Computed values

Zr₂HfBa₃O₉ (P3̄m1); MACE-MPA-0 (machine-learned potential) (remark: without LO-TO splitting); maximum zone-center phonon frequency (no LO-TO splitting): 744 cm-1
Tl₂GaZr (I4/mmm); DFT (r2SCAN); formation energy from the elements: -0.07 eV per atom
GaAg₆ (C2/m); DFT (r2SCAN); mass density: 9.953 g/cc; avg. NN distance rNN: 2.823 Å; unit cell dimension a: 9.039 Å; unit-cell parameter b: 4.179 Å; c lattice constant: 6.394 Å; cell angle beta (conventional cell): 97.97 °
TiZrAs₂ (R3̄m); PET-OMat-S (machine-learned potential); bulk modulus: 116 GPa
AlBiF₆ (R3̄), at a pressure of 4 GPa; DD-r2SCANH+SOC; calculated energy gap: 8.43 eV
LiBrF₆ (R3̄m); DFT (r2SCAN); formation energy from the elements: -1.45 eV per atom
Ba5Ta4O15 (P-3m1), +1% biaxial strain in the (0001) plane; HSEsol; calculated energy gap: 4.37 eV [experiment: Ba5Ta4O15 (P-3m1): band gap 4.06 eV (undoped)]
MoTi₃C₂N₂ (P4mm); DFT-PBEsol; second-order elastic constant C33: 638.5 GPa; second-order elastic constant C44: 166.6 GPa; Voigt-Reuss-Hill Poisson ratio ν_VRH: 0.231; isotropic aggregate VP: 9.559 km s⁻¹; transverse acoustic velocity vT in polycrystalline form: 5.654 km s⁻¹; θD from elastic constants: 875.6 K
TaScBa₂O₆ (P4/mmm); DFT-PBEsol; lowest ω_opt(Γ) (< 0 if imaginary): 71.81 cm-1; average electronic part of the relative permittivity: 5.047; zero-frequency electronic refractive index (directional average): 2.247; linear birefringence (e-ray index minus o-ray index): 0.020
Hf₈CN (Fm3̄m); DFT-PBEsol; volume per atom: 18.0 A^3/atom
ZnPdLa₂As₂O₂ (P4̄m2), uniaxially strained by +0.8% along [100]; HSEsol+SOC; DOS near EF (about ±0.2 eV): 0.329 states/eV per atom; strain-induced change in total energy: 0.433 meV atom⁻¹; stress along the uniaxial loading direction (positive for tension): 0.931 GPa
BeHg₄S₄Se (R3m); DFT (r2SCAN); formation energy from the elements: -0.34 eV per atom
LuVN2 (P63/mmc); DFT (r2SCAN); mass density: 9.965 g/cc; avg. NN distance rNN: 2.168 Å; unit cell dimension a: 3.050 Å; c lattice constant: 10.50 Å; mean bond length between the V site and its 6 nearest neighbours: 2.137 Å
ZnHg₂CdTe₄ (I4̄); vdW-DF-cx; formation energy from the elements: -0.21 eV per atom
Cd₄HgSe₄Te (Imm2); LAK; electron band mass: 0.09 m0
SnSi5 (P3m1); revTPSS; volume per atom: 22.3 A^3/atom
Al₂AgMgSr (Imm2); SevenNet-l3i5 (machine-learned potential); bulk modulus: 47 GPa
CaMoN2 (P63/mmc); HSEsol; calculated Eg (direct): 1.708 eV
PbSn₅S₂Se₄ (C2/m); DFT-PBEsol; average distance from Pb to its 6 nearest neighbors: 3.008 Å; average distance from Sn to its 6 nearest neighbors: 2.942 Å
CrTa₄ (I4/m); OFR2; DOS near EF (about ±0.2 eV): 1.106 states/eV per atom
Ru2CuNi (Pmm2); hybrid DFT (HSE06) (remark: doubtful: it includes the strain energy of another functional's geometry); formation energy from the elements: 0.23 eV per atom
CoPtSi (F4̄3m); DFT-PBEsol; volume per atom: 13.5 A^3/atom
CuAuZrHf (Cmm2); hybrid DFT (HSE06); calculated energy gap: 0.00 eV
ZrN (zirconium nitride) (P6̄2m), (0001) biaxial strain, ε = +1.2%; PET-OMAD-S (machine-learned potential); volume per atom: 13.1 A^3/atom [experiment: unstrained ZrN (Fm-3m): volume 11.99 Å³/atom (diffraction)]